Formula  Space group  System  Theory  Result  measured
Hf  P6/mmm  -  PBEsol  density 13.86 g/cm³; ⟨d_NN⟩ 2.914 angstrom; lattice constant a 4.919 angstrom; length of lattice vector c 3.061 angstrom; avg. 1NN shell distance (Hf site) 3.134 angstrom  Hf (hexagonal, P63/mmc): density 13.31 g/cm³ (298 K)
zinc monoselenide  -  +1% biaxial strain in the (110) plane  PBEsol  density 5.306 g/cm³; ⟨d_NN⟩ 2.444 angstrom; min. Se–1NN distance 2.444 angstrom; distance from selenium to the furthest atom in its first coordination sphere 2.453 angstrom; strain perpendicular to the (110) plane -0.747 %  unstrained ZnSe (F-43m): density 5.26 g/cm³ (300 K)
In2ScGaN4  I-4m2  -  r2SCAN  density 7.128 g/cm³; ⟨d_NN⟩ 2.179 angstrom; lattice constant a 4.568 angstrom; length of lattice vector c 8.941 angstrom; average Ga-site bond length (6 nearest neighbors) 2.218 angstrom  -
rock-salt ZrC  Fm-3m  -1.5% uniaxial strain along [110]  PBEsol  density 6.795 g/cm³; ⟨d_NN⟩ 2.322 angstrom; min. Zr–1NN distance 2.322 angstrom; distance from zirconium to the furthest atom in its first coordination sphere 2.340 angstrom; average lateral strain 0.336 %  unstrained ZrC (fcc, Fm-3m): density 6.7 g/cm³
Ru3FeNb4Sb4  P-43m  -  PBEsol  density 9.052 g/cm³; ⟨d_NN⟩ 2.594 angstrom; lattice constant a 6.068 angstrom; average distance from Fe to its 8 nearest neighbors 2.578 angstrom; average distance from Ru to its 8 nearest neighbors 2.644 angstrom  -
NbTaHfC3  I4mm  -  PBEsol  density 11.91 g/cm³; ⟨d_NN⟩ 2.227 angstrom; lattice constant a 3.179 angstrom; length of lattice vector c 13.47 angstrom; average Hf-site bond length (6 nearest neighbors) 2.256 angstrom  -
delafossite RhCuO2  -  -  PBEsol  density 7.138 g/cm³; ⟨d_NN⟩ 1.877 angstrom; lattice constant a 3.072 angstrom; length of lattice vector c 16.95 angstrom; average Rh-site bond length (6 nearest neighbors) 2.037 angstrom  a = 3.08, c = 17.09 Å
Y4PS3  Pm-3m  -  PBEsol  density 4.833 g/cm³; ⟨d_NN⟩ 2.747 angstrom; lattice constant a 5.495 angstrom; average distance from S to its 6 nearest neighbors 2.747 angstrom; average distance from P to its 6 nearest neighbors 2.747 angstrom  -